HfTiSe4 (P2/m) was studied in r2SCAN+rVV10, where its DOS(EF) (with SOC) equals 0.05 per eV per atom.
Within r²SCAN, YAg3Se3 (R-3) is found to have an average Bader charge of Ag of 0.29 e, an average Bader charge of Y of 1.96 e and an average Bader charge of Se of -0.94 e.
Within r2SCAN+rVV10, cubic CsSnI3 is found to have a V/N of 46.6 A^3/atom. Experimentally, CsSnI3 (Pnma) has a volume of 43.59 Å³/atom (300 K, diffraction).
Within r2SCAN+rVV10, C21H15ClO2S (P-1) is found to have an average Bader volume of C of 10.8 Å³, an average Bader volume of H of 6.5 Å³, an average Bader volume of O of 15.7 Å³, an average Bader volume of S of 15.1 Å³ and an average Bader volume of Cl of 29.4 Å³.